Calculated properties

At the MACE-MPA-0+D3(BJ) (machine-learned potential) level, COS [R3m] shows a shear modulus (Hill average) of 2.93 GPa, a Young's modulus (Hill average) of 7.83 GPa, an elastic constant C11 of 11.21 GPa, an elastic constant C12 of 6.55 GPa, an elastic constant C13 of 2.28 GPa and an elastic constant C33 of 29.85 GPa.
At the SevenNet-0 (machine-learned potential) level, AsSb [C2/m] shows a shear modulus (Hill average) of 13.51 GPa, a Young's modulus (Hill average) of 35.05 GPa, a Poisson's ratio (Hill average) of 0.297, a longitudinal speed of sound in a polycrystal of 2.795 km/s, a transverse speed of sound in a polycrystal of 1.502 km/s and an elastic Debye temperature of 165.9 K.
At the PET-OMat-S (machine-learned potential) level, CGe₇ [Pmm2] shows a shear modulus (Hill average) of 49.23 GPa, a Young's modulus (Hill average) of 119.2 GPa, a Poisson's ratio (Hill average) of 0.211, a Vickers hardness (empirical estimate) of 7.434 GPa, a longitudinal speed of sound in a polycrystal of 5.043 km/s and a transverse speed of sound in a polycrystal of 3.052 km/s.
According to PET-OMAD-S (machine-learned potential), Al₂IrMg₄Pt [P6̄m2] has a shear modulus (Hill average) of 44.76 GPa, a Young's modulus (Hill average) of 115.8 GPa, an elastic constant C11 of 172.8 GPa, an elastic constant C12 of 90.11 GPa, an elastic constant C13 of 52.19 GPa and an elastic constant C33 of 130.2 GPa.
According to PET-OMAD-S (machine-learned potential), LuRuZn₄ [F4̄3m] has a shear modulus (Hill average) of 58.91 GPa, a Young's modulus (Hill average) of 153.6 GPa, an elastic constant C11 of 215.1 GPa, an elastic constant C12 of 87.66 GPa, an elastic constant C44 of 55.90 GPa and a Poisson's ratio (Hill average) of 0.303.
According to PET-OMAD-S (machine-learned potential), AsS₂SnY₄ [P2/m] has a shear modulus (Hill average) of 39.82 GPa, a Young's modulus (Hill average) of 101.8 GPa, a Poisson's ratio (Hill average) of 0.278, a longitudinal speed of sound in a polycrystal of 4.867 km/s, a transverse speed of sound in a polycrystal of 2.699 km/s and an elastic Debye temperature of 313.4 K.
At the PET-OMat-S (machine-learned potential) level, Ir2Rh4Al3Cd3 [Pmmm] shows a shear modulus (Hill average) of 78.37 GPa, a Young's modulus (Hill average) of 202.6 GPa, a Poisson's ratio (Hill average) of 0.293, a longitudinal speed of sound in a polycrystal of 4.929 km/s, a transverse speed of sound in a polycrystal of 2.669 km/s and an elastic Debye temperature of 357.4 K.
According to PET-OMat-S (machine-learned potential), Hf₂Ta₃W₃ [Immm] has a shear modulus (Hill average) of 51.33 GPa, a Young's modulus (Hill average) of 140.3 GPa, a Poisson's ratio (Hill average) of 0.367, a longitudinal speed of sound in a polycrystal of 3.839 km/s, a transverse speed of sound in a polycrystal of 1.760 km/s and an elastic Debye temperature of 224.6 K.
According to MACE-MPA-0 (machine-learned potential), AlInSe₄Sr [P4/nbm] has a shear modulus (Hill average) of 15.67 GPa, a Young's modulus (Hill average) of 39.62 GPa, an elastic constant C11 of 41.96 GPa, an elastic constant C12 of 21.39 GPa, an elastic constant C13 of 12.92 GPa and an elastic constant C33 of 77.86 GPa.
According to EAM (force field), Ag₈Co [I4/mmm] has a shear modulus (Hill average) of 36.68 GPa, a Young's modulus (Hill average) of 99.25 GPa, an elastic constant C11 of 171.0 GPa, an elastic constant C12 of 64.73 GPa, an elastic constant C13 of 99.75 GPa and an elastic constant C33 of 141.0 GPa.
In experiments on SnO2 (P42/mnm), the shear modulus is 101.8 GPa (single crystal, average of measured elastic constants), the Young's modulus is 263 GPa (298 K), the Poisson's ratio is 0.29 (single crystal, Voigt-Reuss-Hill average of ultrasonic elastic constants), the longitudinal speed of sound is 6.91 km/s (rutile, polycrystal) and the transverse speed of sound is 3.75 km/s (polycrystal, ultrasonic). At the r2SCAN level, cassiterite (stannic oxide) shows a shear modulus (Hill average) of 98.84 GPa, a Young's modulus (Hill average) of 255.9 GPa, an energy relative to the Pbca structure of -63.23 meV/atom, a Poisson's ratio (Hill average) of 0.295, a longitudinal speed of sound in a polycrystal of 7.031 km/s and a transverse speed of sound in a polycrystal of 3.793 km/s.
According to MACE-MPA-0 (machine-learned potential), Co₉CuSn₂ [P3̄m1] has a shear modulus (Hill average) of 31.11 GPa, a Young's modulus (Hill average) of 88.27 GPa, an elastic constant C11 of 278.8 GPa, an elastic constant C12 of 142.4 GPa, an elastic constant C13 of 126.6 GPa and an elastic constant C33 of 283.4 GPa.
At the SevenNet-l3i5 (machine-learned potential) level, CrI₄Li₂ [C2/m] shows a shear modulus (Hill average) of 7.64 GPa, a Young's modulus (Hill average) of 19.68 GPa, a highest zone-centre vibration of the computed cell of 242.8 cm⁻¹, a Poisson's ratio (Hill average) of 0.288, a longitudinal speed of sound in a polycrystal of 2.435 km/s and a transverse speed of sound in a polycrystal of 1.330 km/s.
At the PET-OMat-S (machine-learned potential) level, Al₂As₃B₃Sb₂ [Imm2] shows a shear modulus (Hill average) of 39.19 GPa, a Young's modulus (Hill average) of 101.3 GPa, a Poisson's ratio (Hill average) of 0.293, a Vickers hardness (empirical estimate) of 5.918 GPa, a longitudinal speed of sound in a polycrystal of 5.329 km/s and a transverse speed of sound in a polycrystal of 2.884 km/s.
According to MACE-MPA-0 (machine-learned potential), Hf₂KLaO₆ [P4/mmm] has a shear modulus (Hill average) of 89.50 GPa, a Young's modulus (Hill average) of 228.9 GPa, an elastic constant C11 of 311.1 GPa, an elastic constant C12 of 84.90 GPa, an elastic constant C13 of 105.3 GPa and an elastic constant C33 of 342.9 GPa.
At the SevenNet-0+D3(BJ) (machine-learned potential) level, CCdCsFO₃ [P6̄m2] shows a shear modulus (Hill average) of 16.37 GPa, a Young's modulus (Hill average) of 44.86 GPa, an elastic constant C11 of 84.09 GPa, an elastic constant C12 of 46.92 GPa, an elastic constant C13 of 44.70 GPa and an elastic constant C33 of 79.95 GPa.
At the PET-OMat-S (machine-learned potential) level, MgHfCo2 [Fm-3m] shows a shear modulus (Hill average) of 72.79 GPa, a Young's modulus (Hill average) of 185.4 GPa, an elastic constant C11 of 225.4 GPa, an elastic constant C12 of 91.68 GPa, an elastic constant C44 of 77.06 GPa and a Poisson's ratio (Hill average) of 0.273.
At the PBEsol level, MgPbSe2 [P4/mmm] shows a shear modulus (Hill average) of 32.52 GPa, a Young's modulus (Hill average) of 81.95 GPa, an elastic constant C11 of 99.40 GPa, an elastic constant C12 of 54.71 GPa, an elastic constant C13 of 17.36 GPa and an elastic constant C33 of 134.6 GPa.
At the LDA level, RbBrF6 [R-3m] shows a shear modulus (Hill average) of 13.28 GPa, a Young's modulus (Hill average) of 35.29 GPa, an elastic constant C11 of 60.98 GPa, an elastic constant C12 of 27.31 GPa and an elastic constant C13 of 20.69 GPa.
At the r²SCAN+rVV10 level, BiHInRb [P3m1] shows a shear modulus (Hill average) of 13.96 GPa, a Young's modulus (Hill average) of 34.62 GPa, an elastic constant C11 of 58.29 GPa, an elastic constant C12 of 18.71 GPa and an elastic constant C13 of 12.20 GPa.
At the rev-vdW-DF2 level, strontium indium oxide [R3̄m] shows a shear modulus (Hill average) of 31.37 GPa, a Young's modulus (Hill average) of 85.32 GPa, an elastic constant C11 of 124.9 GPa, an elastic constant C12 of 77.55 GPa and an elastic constant C13 of 83.90 GPa.
At the PET-OMAD-S (machine-learned potential) level, Sn2Cd2SeTe3 [I4/mmm] shows a shear modulus (Hill average) of 22.20 GPa, a Young's modulus (Hill average) of 57.66 GPa, an elastic constant C11 of 104.0 GPa, an elastic constant C12 of 23.37 GPa, an elastic constant C13 of 19.93 GPa and an elastic constant C33 of 95.70 GPa.
According to PET-OMat-S (machine-learned potential), Ge₄MgSr [P6/mmm] has a shear modulus (Hill average) of 19.92 GPa, a Young's modulus (Hill average) of 51.86 GPa, a Poisson's ratio (Hill average) of 0.301, a longitudinal speed of sound in a polycrystal of 3.728 km/s, a transverse speed of sound in a polycrystal of 1.988 km/s and an elastic Debye temperature of 235.6 K.
At the PET-OMAD-S (machine-learned potential) level, AsPb₂Sb₃Sn₂ [C2/m] shows a shear modulus (Hill average) of 21.47 GPa, a Young's modulus (Hill average) of 56.85 GPa, a Poisson's ratio (Hill average) of 0.324, a longitudinal speed of sound in a polycrystal of 3.196 km/s, a transverse speed of sound in a polycrystal of 1.631 km/s and an elastic Debye temperature of 179.0 K.